- Al3P2Sb in I-4m2, +2% biaxial strain in the (001) plane: r2SCAN strain energy per atom 6.643 meV/atom, average in-plane stress (tensile positive) 2.247 GPa
- BeCd3Te4 in P3m1: PET-OMAD-S+D3(BJ) (machine-learned potential) heat of formation -0.21 eV/atom
- beta-Sn in I41/amd, +0.8% biaxial strain in the (100) plane: r2SCAN density of states N(E) averaged over approximately EF ± 0.2 eV 0.447 states/eV per atom, average band velocity magnitude at EF 13.06 10⁵ m/s, strain energy per atom 0.717 meV/atom, average in-plane stress (tensile positive) 0.633 GPa
- ZrRhBi in F-43m, -1% biaxial strain in the (001) plane: PBEsol strain energy per atom 3.069 meV/atom, average in-plane stress (tensile positive) -2.311 GPa
- TiRuGe in P6_3/mmc: PBEsol calculated bandgap 0.00 eV
- GaB2P2Sb in P3m1: PBEsol (remark: doubtful: the gap is so narrow that the bands may be inverted) hole effective mass (harmonic mean over directions) 0.233 m₀
- wurtzite GaP in P63mc: r2SCAN mean atomic volume 20.3 Å³/atom [measured: GaP (F-43m): volume = 20.24 Å³/atom (diffraction)]
- Nb4Ir in I4/m: LDA density of states N(E) averaged over approximately EF ± 0.2 eV 0.631 states/eV per atom